Simulation summary

Task: estimate the DFT-PBEsol result for NbSiAs (No. 129) (remark: doubtful).
Answer: phonon-limited in-plane resistivity ρab at 300 K 35.63 uOhm cm, ρc (phonon-limited, 300 K) 47.48 uOhm cm, λ 0.163 and electronic MFP λe (T = 300 K) 14.40 nm
When NbSiAs (P4/nmm) is measured, the resistivity is 410 μΩ cm (300 K).

Q: What does DFT-PBEsol give for anti-NiAs-type NbN (+1.2% biaxial strain in the (0001) plane)?
A: The phonon-limited in-plane resistivity ρab at 300 K is 16.33 uOhm cm, the ρc (phonon-limited, 300 K) is 13.13 uOhm cm, the λ is 0.203 and the electronic MFP λe (T = 300 K) is 14.28 nm.
Measurements on unstrained NbN (cubic, Fm-3m) find a resistivity of 58 μΩ cm. Measurements on unstrained NbN (phase not stated) find a resistivity of 58 μΩ cm and an electron–phonon coupling constant of 0.95 (femtosecond pump-probe reflectivity).

Task: estimate the DFT-PBEsol result for TaMo (P4/nmm) (on the lattice of WMo).
Answer: phonon-limited in-plane resistivity ρab at 300 K 3.840 uOhm cm, ρc (phonon-limited, 300 K) 4.252 uOhm cm, λ 0.249 and electronic MFP λe (T = 300 K) 17.92 nm

Task: estimate the DFT-PBEsol result for Al (Fm-3m) (+2% uniaxial strain along [001]).
Answer: phonon-limited in-plane resistivity ρab at 300 K 2.451 uOhm cm, ρc (phonon-limited, 300 K) 2.389 uOhm cm, λ 0.427 and electronic MFP λe (T = 300 K) 22.16 nm
When unstrained Al (Fm-3m) is measured, the resistivity is 2.65 μΩ cm (bulk metal). When unstrained Al (fcc, Fm-3m) is measured, the resistivity is 2.66 μΩ cm (300 K, eddy current conductivity) and the electron–phonon coupling constant is 0.42 (proximity tunnelling spectroscopy).

Task: estimate the DFT-PBEsol result for Pt2Al3 (P-3m1) (-3% biaxial strain in the (0001) plane).
Answer: phonon-limited in-plane resistivity ρab at 300 K 5.143 uOhm cm, ρc (phonon-limited, 300 K) 8.864 uOhm cm, λ 0.165 and electronic MFP λe (T = 300 K) 30.93 nm

Q: What does DFT-PBEsol give for Nb2InC MAX phase (P63/mmc)?
A: The phonon-limited in-plane resistivity ρab at 300 K is 17.61 uOhm cm, the ρc (phonon-limited, 300 K) is 33.42 uOhm cm, the λ is 0.330 and the electronic MFP λe (T = 300 K) is 7.460 nm.

Q: What does DFT-r2SCAN give for fcc Cu (-0.8% biaxial strain in the (001) plane)?
A: The phonon-limited in-plane resistivity ρab at 300 K is 1.684 uOhm cm, the ρc (phonon-limited, 300 K) is 1.677 uOhm cm, the λ is 0.124 and the electronic MFP λe (T = 300 K) is 40.32 nm.
Measurements on unstrained Cu (Fm-3m) find a resistivity of 1.673 μΩ cm (bulk) and an electron–phonon coupling constant of 0.08 (femtosecond pump-probe reflectivity). Measurements on unstrained Cu (fcc, Fm-3m) find a resistivity of 1.7 μΩ cm (298 K).

Task: estimate the DFT-PBEsol result for LuRu2Si2 (I4/mmm).
Answer: phonon-limited in-plane resistivity ρab at 300 K 19.94 uOhm cm, ρc (phonon-limited, 300 K) 12.42 uOhm cm, λ 0.305 and electronic MFP λe (T = 300 K) 7.898 nm

Task: estimate the DFT-r2SCAN result for hcp Os (at 6 GPa).
Answer: phonon-limited in-plane resistivity ρab at 300 K 7.965 uOhm cm, ρc (phonon-limited, 300 K) 5.307 uOhm cm, λ 0.421 and electronic MFP λe (T = 300 K) 8.802 nm
Experimentally, Os (P63/mmc) at ambient pressure has an electron–phonon coupling constant of 0.39 (by McMillan's formula). Experimentally, Os (hcp, P63/mmc) at ambient pressure has a resistivity of 9.5 μΩ cm (273 K). Experimentally, Os (hexagonal close packed, P63/mmc) at ambient pressure has a resistivity of 9.5 μΩ cm (293 K).

Task: estimate the DFT-PBEsol result for AlB2-type VB2 (No. 191).
Answer: phonon-limited in-plane resistivity ρab at 300 K 8.422 uOhm cm, ρc (phonon-limited, 300 K) 6.324 uOhm cm, λ 0.307 and electronic MFP λe (T = 300 K) 9.895 nm
Experimentally, VB2 (P6/mmm) has a resistivity of 13 μΩ cm (295 K, handbook value) and a resistivity of 13 μΩ cm.

Q: What does DFT-PBEsol give for TaTiAl2 (No. 123) (2 + 2 superlattice)?
A: The phonon-limited in-plane resistivity ρab at 300 K is 26.51 uOhm cm, the ρc (phonon-limited, 300 K) is 22.99 uOhm cm, the λ is 0.396 and the electronic MFP λe (T = 300 K) is 5.847 nm.

Task: estimate the DFT-PBEsol result for LaRuSi3 (No. 107).
Answer: phonon-limited in-plane resistivity ρab at 300 K 27.58 uOhm cm, ρc (phonon-limited, 300 K) 17.75 uOhm cm and electronic MFP λe (T = 300 K) 7.846 nm